Calculated properties

Compound, Symmetry, Case, Functional, Remark, Result, expt.
BaB₂SnO₆, "R-3, no. 148", -, LAK, -, volume 13 Å³ per atom, -
SrMgAl4, P6/mmm, -1% uniaxial strain along [11-20], HISS, without LO-TO splitting, highest zone-center phonon 361 cm⁻¹, -
Sc₅GaN₆, "Pmmm, no. 47", -, DFT (PBEsol), -, shear modulus (Hill average) 147.6 GPa; Young's modulus (Hill average) 359.8 GPa; Poisson's ratio (Hill average) 0.218; longitudinal speed of sound in a polycrystal 9.231 km/s; transverse speed of sound in a polycrystal 5.540 km/s, -
Ni₅In, "C2/m, no. 12", -, DFT (PBEsol), -, longitudinal speed of sound in a polycrystal 5.447 km/s; transverse speed of sound in a polycrystal 2.701 km/s; elastic Debye temperature 396.7 K, -
Pb₄ZnS₅, "R-3m, no. 166", -, hybrid DFT (HSE06), -, computed smallest direct gap 0.887 eV, -
Rb₂NaLiSe₂, "P-4m2, no. 115", -, SevenNet-l3i5 (machine-learned potential), -, bulk modulus 20 GPa, -
Zr₂AgAl, "P4/mmm, no. 123", [110] axis strained uniaxially by +0.5%, r2SCAN+SOC, -, volume 19 Å³ per atom, -
Sc₂HfN₂, "Immm, no. 71", -, DFT (r2SCAN), -, density of states within about 0.2 eV of the Fermi level 0.476 states/eV per atom, -
LaAg₂Al₂, "I4/mmm, no. 139", "+1.5% biaxial strain in (110), no Poisson relaxation", DFT (r2SCAN), -, lowest optical phonon at the zone centre (negative if imaginary) 58.77 cm⁻¹, -
NaGa4, I4/mmm, -, DFT-LDA, -, volume 19 Å³ per atom, volume 19.96 Å³/atom (diffraction)
Mg₂Pt₄Ag₂B, "I4/mmm, no. 139", -, DFT (PBEsol), -, phonon-limited resistivity at 300 K 8 μΩ cm, -
AlIn₃P₂AsSb, "P1, no. 1", [010] axis strained uniaxially by -1%, PBEsol+D3, -, computed band gap 0.4 eV, -
Cs₄BaSr₃Bi₄, "I-42m, no. 121", under biaxial strain of -1.6% in the (001) plane, GLLB-SC, -, computed smallest direct gap 2.198 eV, -
NaMoGa₂F₆, "Fm-3m, no. 225", -, HISS, -, largest spin moment on one atom 1.996 μB, -
BaAl, "Imma, no. 74", -, DFT (PBEsol), -, electron-phonon coupling constant λ 0.536; electrons' mean free path at 300 K 4.195 nm, -
In2AlNP2, P3m1, -, DFT (PBEsol), without LO-TO splitting, highest zone-center phonon 673 cm⁻¹, -
BaSrAg₂P₂, "P-3m1, no. 164", -, DFT (r2SCAN), -, lowest optical phonon at the zone centre (negative if imaginary) 75.38 cm⁻¹, -
Au4Zn2Al, I4/mmm, -, MACE-MPA-0 (machine-learned potential), -, bulk modulus 111 GPa, -
Ti₂CuB₂, "Cmmm, no. 65", -, hybrid DFT (HSE06), -, computed band gap 0.0 eV, -
H₄NF-III, -, "+4.5% shear, axes [110] and [001]", DFT-LDA, -, energy relative to the unstrained cell 1.245 meV/atom; shear stress 1.642 GPa, -
LuGaAl2O6, R3m, -, DFT-LDA, -, formation energy -3.1 eV per atom, -
CaLuS₂, "P4/mmm, no. 123", -, DFT (PBEsol), without LO-TO splitting, highest zone-center phonon 337 cm⁻¹, -
CaZr₂Ag₂, "I4/mmm, no. 139", fixed CaZr₂Pt₂ cell, HISS, -, computed band gap 0.0 eV, -
ordered ZnS₀.₅Se₀.₅, "P3m1, no. 156", at 4 GPa, DFT-LDA, -, computed band gap 1.8 eV, -